moschelite (HgI): theory against experiment

### Highest zone-center phonon (calculated without LO-TO splitting)
| source | value | notes |
|---|---|---|
| r²SCAN+D3(BJ) | 185.2 cm⁻¹ | calculated |
| rev-vdW-DF2 | 172.4 cm⁻¹ | calculated |
| PET-OMAD-S+D3(BJ) (machine-learned potential) | 184.2 cm⁻¹ | calculated |
| DFT-LDA | 184 cm⁻¹ | calculated |
| lab | 194 cm⁻¹ | Raman and infrared spectroscopy |

### Formation energy
| source | value | notes |
|---|---|---|
| SevenNet-0+D3(BJ) (machine-learned potential) | -0.474 eV/atom | calculated |
| vdW-DF3-opt2 | -0.225 eV/atom | calculated |
| r²SCAN+rVV10 | -0.295 eV/atom | calculated |
| r²SCAN+D3(BJ) | -0.479 eV/atom | calculated |
| rev-vdW-DF2 | -0.445 eV/atom | calculated |
| lab | -59.5 kJ/mol, or -0.308 eV/atom | formation enthalpy, tetragonal, 298 K |
| lab | -121.3 kJ/mol for Hg2I2, or -0.3143 eV/atom | formation enthalpy, 298 K |
| lab | -121.34 kJ/mol for Hg2I2, or -0.3144 eV/atom | formation enthalpy, 298 K |

### Density
| source | value | notes |
|---|---|---|
| vdW-DF3-opt2 | 7.74 g/cm³ | calculated |
| r²SCAN+D3(BJ) | 7.576 g/cm³ | calculated |
| r²SCAN+rVV10 | 7.74 g/cm³ | calculated |
| rev-vdW-DF2 | 7.62 g/cm³ | calculated |
| lab | 7.7 g/cm³ | tetragonal, 298 K |
| lab | 7.75 g/cm³ | specific gravity |

### Band gap
| source | value | notes |
|---|---|---|
| GLLB-SC | 2.34 eV | calculated |
| r²SCAN+rVV10 | 1.70 eV | calculated |
| HSE06@PBE | 2.19 eV | calculated |
| vdW-DF3-opt2 | 1.11 eV | calculated |
| r²SCAN+D3(BJ) | 1.76 eV | calculated |
| vdW-DF-cx | 1.40 eV | calculated |
| HSE06 hybrid DFT | 2.18 eV | calculated |
| rSCAN | 1.74 eV | calculated |
| WC | 1.37 eV | calculated |
| LAK | 1.88 eV | calculated |
| HSE03 | 2.07 eV | calculated |
| DFT-LDA | 1.30 eV | calculated |
| r²SCAN+D4 | 1.81 eV | calculated |
| GW (G0W0 from PBE) | 2.36 eV | calculated |
| lab | 2.37 eV | at 300 K, by optical absorption, on a single crystal |

### Lattice constant c
| source | value | notes |
|---|---|---|
| r²SCAN+D3(BJ) | 11.77 Å | calculated |
| lab | 11.633 Å | D3_1 type |
| lab | 11.6 Å | moschelite |

### Volume
| source | value | notes |
|---|---|---|
| r²SCAN+rVV10 | 35.14 Å³/atom | calculated |
| SevenNet-0+D3(BJ) (machine-learned potential) | 35.15 Å³/atom | calculated |
| PET-OMAD-S+D3(BJ) (machine-learned potential) | 31.29 Å³/atom | calculated |
| MACE-MPA-0+D3(BJ) (machine-learned potential) | 36.25 Å³/atom | calculated |
| rev-vdW-DF2 | 35.63 Å³/atom | calculated |
| DFT-LDA | 32.1 Å³/atom | calculated |
| r²SCAN+D3(BJ) | 35.89 Å³/atom | calculated |
| r²SCAN+D4 | 36.28 Å³/atom | calculated |
| vdW-DF3-opt2 | 35.12 Å³/atom | calculated |
| lab | 34.92 Å³/atom | 150 K, diffraction |
| lab | 35.39 Å³/atom | diffraction |

### Lattice constant a
| source | value | notes |
|---|---|---|
| r²SCAN+D3(BJ) | 4.939 Å | calculated |
| lab | 4.933 Å | D3_1 type |
| lab | 4.93 Å | tetragonal |
| lab | 4.92 Å | tetragonal |